First-principles data

compound  symmetry  theory  volume per atom [Å3/atom]  observed
K3Ta2AsSe11  Cc  MS2  28.6  volume = 27.78 Å³/atom (diffraction)
1T-NiTe2  P-3m1  PBE0  23.0  volume = 22.94 Å³/atom (diffraction)
Heusler AlVMn2  Fm-3m  revPBE+D3  11.7  -
pyrite FeS2  -  PBE+D3  12.7  volume = 13.25 Å³/atom (295 K, diffraction)
C14 Laves phase Cr2Ti  -  r2SCAN+rVV10  13.2  volume = 14.05 Å³/atom (diffraction)
W2LuKO8  C2/c  AM05  13.0  volume = 12.78 Å³/atom (293 K, diffraction)
Ag2KSbS3  P-1  revPBE  27.5  volume = 24.70 Å³/atom (293 K, diffraction)
alpha-Gd  -  B3LYP  35.2  volume = 33.05 Å³/atom (106 K, diffraction)
B2 TlBr  -  vdW-DF-cx  30.4  volume = 31.52 Å³/atom (diffraction)
TaPbSe2  P-6m2  revPBE  25.5  volume = 23.96 Å³/atom (diffraction)
Fe3Si  Fm-3m  OFR2  10.6  volume = 11.34 Å³/atom (diffraction)
orthorhombic Ni2Si  -  revPBE  11.2  volume = 10.92 Å³/atom (diffraction)